Calculated properties

When CaRu2Ge2 (space group I4/mmm) is calculated with DFT-PBEsol (remark: without LO-TO splitting), the highest phonon wavenumber at q = 0 (without LO–TO splitting) is 287 cm-1.
We ran PET-OMat-S (machine-learned potential) on Nowotny–Juza LiCdN (remark: without LO-TO splitting) and found that its highest phonon wavenumber at q = 0 (without LO–TO splitting) is 315 cm-1.
When Cs2AgInCl6 double perovskite (space group Fm-3m) is calculated with PET-OMAD-S (machine-learned potential), the bulk modulus B0 is 32 GPa.
When zinc-blende CdTe is calculated with Stillinger-Weber (force field), the mean atomic volume is 34.4 Å³/atom. Experimentally, it has a volume of 34.01 Å³/atom (diffraction).
We ran DFT-PBEsol on Ba2NH (space group R-3m) (+0.5% biaxial strain in the (0001) plane) and found that its mean atomic volume is 23.4 Å³/atom. In the lab, unstrained Ba2NH (R-3m) shows a volume of 23.97 Å³/atom (293 K, diffraction).
We ran DFT-PBEsol on RhO2 (space group P42/mnm) (-1.5% isotropic strain within the (110) plane) and found that its lattice parameter a is 4.452 Å, its lattice constant c is 3.032 Å, its density is 7.456 g/cm3, its average nearest-neighbor distance is 1.924 Å, its minimum distance from Rh to its nearest neighbors is 1.905 Å and its maximum first-shell Rh–neighbour separation r_max is 1.957 Å. Experiment gives unstrained RhO2 (P42/mnm) a density of 7.2 g/cm³. Experiment gives unstrained RhO2 (rutile, P42/mnm) a = 4.486, c = 3.088 Å.
We ran DFT-PBEsol on ordered PbSe0.5S0.5 (space group P4/mmm) and found that its GH is 30.64 GPa, its Young's modulus (Voigt–Reuss–Hill average) is 77.84 GPa, its largest normal-mode wavenumber at the simulation cell's Brillouin-zone center is 104.5 cm-1, its enthalpy of mixing ΔH_mix from the Fm-3m end members PbSe and PbS is 13.16 meV per atom, its isotropic Poisson ratio (VRH) is 0.270 and its longitudinal wave velocity of the polycrystalline aggregate is 3.481 km s⁻¹.
When cubic Laves phase CaPd2 is calculated with DFT-PBEsol, the ΔHf is -0.68 eV per atom.